Simulation summary

At the PBE level, Cd2Hg3Se2Te3 (space group No. 8) shows an average volume per atom of 34 Å^3/atom. At the PW91 level, RuNiAl2 (space group Cmmm) shows an average volume per atom of 13 Å^3/atom. At the PBE level, pyrochlore Bi2Sn2O7 (uniaxial strain ε = +1% along [001]) shows an average volume per atom of 14 Å^3/atom. At the r2SCAN level, In2Al4NP5 (space group No. 8) shows an average volume per atom of 20 Å^3/atom. According to PET-OMat-S (machine-learned potential), MnFe2Al (space group I4/mmm) (at 6 GPa) has an average volume per atom of 11 Å^3/atom. At the PBE+U level, RbMn2F7 (space group No. 65) shows an average volume per atom of 15 Å^3/atom. According to PET-OMat-S (machine-learned potential), Ta3FeS6 (space group P6322) (-1.5% uniaxial strain along [0001]) has an average volume per atom of 16 Å^3/atom. According to LDA, GaAlBAs3 (space group No. 156) ((0001) in-plane biaxial strain of -0.8%) has an average volume per atom of 19 Å^3/atom. At the PBE level, La2CoNi (space group No. 160) (at a pressure of 2 GPa) shows an average volume per atom of 25 Å^3/atom. According to MACE-MPA-0 (machine-learned potential), YAlO3 (space group No. 167) (at a pressure of 4 GPa) has an average volume per atom of 10 Å^3/atom. As measured, YAlO3 (P63/mmc) at ambient pressure has a volume of 12.34 Å³/atom (diffraction). At the PET-OMat-S (machine-learned potential) level, Ti5Ge3 (space group No. 193) shows an average volume per atom of 16 Å^3/atom. Experimentally, it has a volume of 16.06 Å³/atom (diffraction). At the SevenNet-l3i5 (machine-learned potential) level, VF3 (space group No. 167) shows an average volume per atom of 14 Å^3/atom. Experimentally, it has a volume of 12.95 Å³/atom (diffraction).